| compound | symmetry | system | experimental value | theory | remark | result |
|---|---|---|---|---|---|---|
| monoclinic C$_{8}$H$_{2}$I$_{4}$O$_{4}$ | No. 12 | under an applied pressure of 4.5 GPa | - | r2SCAN+D3(BJ) | - | electron effective mass 0.98 m_0 |
| BaPb3 | R-3m | +0.8% biaxial strain in the (0001) plane | - | DFT (PBEsol) | - | density of states within about 0.4 eV of the Fermi energy 0.495 states/eV per atom; elastic strain energy 0.779 meV atom⁻¹; mean in-plane normal stress in the tension-positive convention 0.521 GPa |
| LiTaTe2 | P63/mmc | - | - | DFT (PBEsol) | - | Debye temperature from elastic constants 247.4 K |
| monoclinic Pd$_{8}$Zn$_{3}$ | No. 12 | - | - | DFT (PBEsol) | - | density of states within about 0.4 eV of the Fermi energy 0.784 states/eV per atom |
| trigonal MoVTe$_{4}$ | No. 164 | (0001) biaxial strain, ε = +2% | - | SCAN+rVV10 | - | density of states within about 0.4 eV of the Fermi energy 0.226 states/eV per atom; spin polarization P close to the Fermi level 47.49 %; largest local spin magnetic moment μ$_{spin}$ 1.400 μ_B |
| orthorhombic KIn$_{3}$I$_{4}$ | No. 65 | - | - | DFT (r2SCAN) | - | shear modulus (VRH average) 5.85 GPa; Hill-averaged Young's modulus 15.51 GPa; ν (Hill average) 0.326; speed of sound (longitudinal, polycrystalline) 2.299 km s⁻¹; aggregate shear-wave velocity V$_{S}$ 1.169 km s⁻¹ |
| orthorhombic hafnium titanate (HfTiO$_{4}$) | No. 65 | - | HfTiO4 (orthorhombic alpha-PbO2 type, disordered, Pbcn): formation enthalpy = -2034 kJ/mol (powder, 298 K, oxide-melt solution calorimetry with tabulated oxide enthalpies) | SevenNet-0 (machine-learned potential) | - | E$_{form}$ -3.29 eV per atom |
| Hg2Zn3S2Se3 | Imm2 | - | - | DFT (PBEsol) | - | wavenumber of the lowest-lying optical phonon at the Brillouin zone centre (negative if imaginary) 11.51 cm-1 |
| monoclinic AgNCO | No. 8 | - | - | rVV10 | - | hole effective mass (harmonic mean over directions) 1.731 m_0 |
| C24H14N2O2Se2 | P21/c | - | - | DFT (LDA) | doubtful | electron effective mass 2.54 m_0 |
| orthorhombic CoFe$_{5}$ | No. 38 | - | - | DFT (PBEsol) | doubtful | atomic volume 9.9 Å³/atom |
| rhombohedral EuCa$_{6}$ | No. 148 | (0001) biaxial strain, ε = -1.2% | - | DFT (r2SCAN) | doubtful: the average over energy may be far from the value at the Fermi level itself, and can even change the other way | density of states within about 0.2 eV of the Fermi energy 1.168 states/eV per atom |